Computed values

With MACE-MPA-0 (machine-learned potential), we obtain for Cr2TaZrC4 (space group P2/m, #10) (remark: not the ground state; without LO-TO splitting) a highest zone-center phonon of 646 cm⁻¹.

Calculations on AuNiF6 (space group P-3, #147) with DFT (r2SCAN) yield a formation energy of -1.5 eV per atom.

When PbSnO3 (Fd-3m) is measured, the band gap is 2.8 eV (powder, UV-vis diffuse reflectance). Calculations on cubic perovskite PbSnO3 (space group Pm-3m) with RS-DDH yield a computed smallest direct gap of 4.197 eV and a median energy of the optical transitions of 7.617 eV.

With MGGAC, we obtain for CrCu3Te4 (space group P-43m, #215) a computed band gap of 0.0 eV.